Computed values

mBJ run on Ca₃HfO₈Sr₃ (space group C2/m, #12), uniaxial strain ε = -1% along [001] finished: calculated lowest direct band-gap energy E_dir = 5.505 eV
r2SCAN run on O₂Si (space group P6₃22, #182), uniaxial strain ε = -3% along [11̄00] (remark: doubtful: the cell's symmetry or starting geometry may have kept it from a lower structure) finished: calculated lowest direct band-gap energy E_dir = 6.270 eV [measured: unstrained O2Si (P42/mnm): optical gap 8.75 eV (single crystal, 290 K, optical absorption threshold)]
evGW0@PBEsol run on MgNb₂O₆ (space group P3̄1m, #162), lattice fixed to that of MgV₂O₆ finished: calculated lowest direct band-gap energy E_dir = 5.209 eV [measured: unstrained MgNb2O6 (Pbcn): optical gap 4.2 eV (single crystal, 15 K, optical absorption edge)]
PBE0 run on GePb₄Se₃Te₂ (space group R3̄m, #166), lattice fixed to that of Pb₄SnSe₃Te₂ finished: calculated lowest direct band-gap energy E_dir = 1.346 eV
r²SCAN-L run on Al₃AsIn₂P₄ (space group R3m, #160) finished: calculated lowest direct band-gap energy E_dir = 1.341 eV
DSH run on MgOS (space group Imm2, #44) finished: calculated lowest direct band-gap energy E_dir = 3.803 eV
r2SCAN run on HfLu₂O₆Sr (space group R3̄, #148), +2% (0001) biaxial strain finished: calculated lowest direct band-gap energy E_dir = 4.212 eV
PBEsol0 run on BeGe₂MgP₄ (space group I4̄, #82) finished: calculated lowest direct band-gap energy E_dir = 2.517 eV